Formula & Space group & System & Method & Remark & Result & experiment \\
\hline
Ti$_{2}$NiLi$_{5}$ & I4/mmm & - & DFT-PBEsol & - & lowest optical phonon at the zone centre (negative if imaginary) 77.66 cm⁻¹ & - \\
Pb$_{4}$SnS$_{5}$ & R$\bar{3}$m & - & DFT-HSE06 & - & computed smallest direct gap 0.572 eV & - \\
LaCuZn$_{2}$Si & Imm2 & - & PET-OMAD-S (machine-learned potential) & - & formation energy -0.43 eV per atom & - \\
C$_{3}$H$_{20}$N$_{4}$O$_{10}$ & Fmm2 & pressurized to 3 GPa & HSE06+D3(BJ) & doubtful & hole mass (harmonic mean over directions) 5.201 m_e & - \\
Ga$_{5}$AlP$_{4}$Sb$_{2}$ & P3m1 & - & DFT-PBEsol & - & computed band gap 0.00 eV & - \\
NaAlS$_{2}$ & P$\bar{3}$m1 & - & DFT (LDA) & - & elastic constant C13 25.05 GPa; elastic constant C33 124.4 GPa; elastic constant C44 32.33 GPa; Poisson's ratio (Hill average) 0.240; longitudinal speed of sound in a polycrystal 6.745 km/s; transverse speed of sound in a polycrystal 3.945 km/s & - \\
chalcopyrite ZnSnAs2 & I-42d & - & N12 & - & volume 25.1 Å³ per atom & volume 25.04 Å³/atom (diffraction) \\
Pd$_{3}$Au$_{2}$Al & Cmmm & -3% equibiaxial strain in (001) & DFT-PBEsol & - & density of states within about 0.4 eV of the Fermi level 0.341 states/eV per atom; energy relative to the unstrained cell 8.623 meV/atom; mean in-plane stress, positive in tension -3.280 GPa & - \\
Zn$_{2}$Hg$_{2}$SSe$_{3}$ & P3m1 & +2.4% equibiaxial strain in (0001) & DFT-HSE06 & - & computed band gap 0.80 eV & - \\
Ta$_{2}$Ti$_{2}$Cu$_{3}$ & P3m1 & - & DFT-PBEsol & - & density of states within about 0.2 eV of the Fermi level 1.058 states/eV per atom & - \\
Cr2GaN & R3m & no spin & AM05 & doubtful: it includes the strain energy of another functional's geometry & energy relative to the ferromagnetic start 0.08 meV per Cr atom & - \\
C$_{2}$H$_{6}$Cl$_{5}$SeTa & Cmc2$_{1}$ & - & DFT (LDA) & doubtful: it includes the strain energy of another functional's geometry & formation energy -0.74 eV per atom & - \\